Formula; Space group; System; Functional; Remark; Result; experiment
Cs3HF2; P-3m1; -; PET-MAD-S 1.6 (machine-learned potential); -; cell volume per atom 28.5 Å³/atom; -
Ga2CrO4; P-3m1; -; DFT-HSE06; -; maximum spin magnetic moment on a single atom 3.283 Bohr magnetons; -
CuAg2Co3; C2/m; using the Co3Ag2Al cell parameters; BEEF-vdW; -; "DOS near EF (about ±0.2 eV) 0.911 states/eV per atom; near-EF spin polarization -69.02 %; maximum spin magnetic moment on a single atom 1.777 Bohr magnetons"; -
B3 BeTe; -; -1% [001] uniaxial strain; SCAN; -; "strain energy per atom 0.609 meV/atom; uniaxial normal stress (compression negative) -0.805 GPa"; -
Ba2AgCuBi2; P-6m2; -; DFT-HSE06; -; theoretical band gap 0.00 eV; -
Ti2SiAsTe2; P-4m2; -; rVV10; -; cell volume per atom 21.8 Å³/atom; -
PbCa4O5; I4/m; -; DFT-PBEsol; -; effective mass of electrons 0.88 m₀; -
CoPSe; Pmn2_1; -; vdW-DF2; -; theoretical band gap 0.00 eV; -
NbTi2ZrN4; P4/mmm; -; AM05; doubtful: it includes the strain energy of another functional's geometry; ΔEf -1.61 eV atom⁻¹; -
Cs2HfBr4I2; I4/mmm; -; DFT-r2SCAN; -; "crystallographic density Dx 4.692 g cm⁻³; avg. NN distance rNN 2.976 Å; cell length a 8.006 Å; unit cell dimension c 11.24 Å; mean bond length at the Cs site for 12-fold coordination 3.997 Å"; -
ordered Ba0.5Ca0.5Se0.5S0.5; P1; -; r2SCAN-L; -; ΔH_mix relative to BaCaS2 (R-3m) and BaCaSe2 (R-3m) 7.798 meV/atom; -
Ag3V2; I4/mmm; -; MACE-MPA-0 (machine-learned potential); without LO-TO splitting; maximum zone-center phonon frequency (no LO-TO splitting) 191 cm^-1; -
Al4FeMn3; P4/mmm; -; AM05; -; magnetic moment 0.76 μB per atom; -
Mo6CuAg; Pm-3; -; DFT-PBEsol; -; resistivity ρ at 300 K 35.7 μΩ-cm; -
YGaH6; R-3m; +2% biaxial strain in the (0001) plane, other dimensions held; HISS; without LO-TO splitting; maximum zone-center phonon frequency (no LO-TO splitting) 1714 cm^-1; -
WSrMg2O6; C2/m; using the Cd2SrWO6 cell parameters; DD-RSH-CAM+SOC; -; theoretical band gap 5.11 eV; -
MnCoIrSn; Pmmm; -; DFT-r2SCAN; doubtful: it relaxed to a cell whose proportions differ from the given one's by over 8%; ΔEf -0.18 eV atom⁻¹; -
InScLa2O6; R-3; -; DFT-r2SCAN; doubtful; hole effective mass (harmonic mean over directions) 1.322 m₀; -
LuBaO6I; P312; (0001)-plane biaxial strain: +2%; DD-r2SCANH+SOC; -; theoretical band gap 5.76 eV; -
ordered Sc2In0.5Al0.5; P-6m2; -; DFT (LDA); -; lowest Γ-point phonon frequency excluding acoustic modes (imaginary reported as negative) 77.85 cm^-1; -
ordered Hg0.5Zn0.5SnSb2; I-4; P = 4.5 GPa; DFT-HSE06; -; cell volume per atom 30.6 Å³/atom; -
InSn2Au; I-4m2; -; DFT-r2SCAN; -; ΔEf 0.13 eV atom⁻¹; -
NbYMg2O6; R3; -; DFT-PBEsol; -; "elastic constant C33 214.2 GPa; elastic constant C44 73.00 GPa; νH 0.280; aggregate compressional wave velocity VP 7.138 km/s; speed of sound (shear waves, polycrystal) 3.948 km/s; θD from the mean sound velocity 579.5 K"; -
BiScKCsTe4; P2/m; -; WC; -; theoretical lowest direct bandgap 1.420 eV; -
NiO; R-3m; -2.25% [11-20] uniaxial strain; DFT-HSE06; doubtful: the k-points may have missed a band edge, or a crossing of bands; theoretical band gap 4.58 eV; unstrained NiO (R-3m): band gap 3.5 eV (4 K, optical reflectivity)
VMoNi10; P-1; -; LDA (VWN); doubtful: it includes the strain energy of another functional's geometry; ΔH_mix relative to VNi5 (C2/m) and MoNi5 (C2/m) 0.711 meV/atom; -
AgAuBaGe2; F222; -; DFT-PBEsol; -; DOS near EF (about ±0.4 eV) 0.387 states/eV per atom; -
GaCr; Cmcm; -; HSE12s; doubtful: it relaxed to a cell whose proportions differ from the given one's by over 8%; lowest Γ-point phonon frequency excluding acoustic modes (imaginary reported as negative) 85.90 cm^-1; -
PdNb; Pmma; -; rMS-RPBEl; -; cell volume per atom 16.0 Å³/atom; -
ordered InP0.25As0.25Sb0.5; Pmm2; -; DFT-HSE06; -; theoretical lowest direct bandgap 0.309 eV; -
NiMn3Lu2Ge4; C222; -; DFT-PBEsol; -; "DOS near EF (about ±0.4 eV) 0.661 states/eV per atom; near-EF spin polarization -9.94 %; G_VRH 60.20 GPa; VRH Young's modulus 156.7 GPa; maximum zone-centre phonon frequency ω_max of the modelled cell 330.7 cm^-1; maximum spin magnetic moment on a single atom 2.183 Bohr magnetons"; -
3C-AlN; -; -; DFT-PBEsol; -; "directionally averaged lattice thermal conductivity κL at 300 K 283.4 W/m·K; average lattice thermal conductivity of the isotopically pure crystal at 300 K 283.9 W/m·K"; AlN (hexagonal, P63mc): thermal conductivity 285 W/(m K)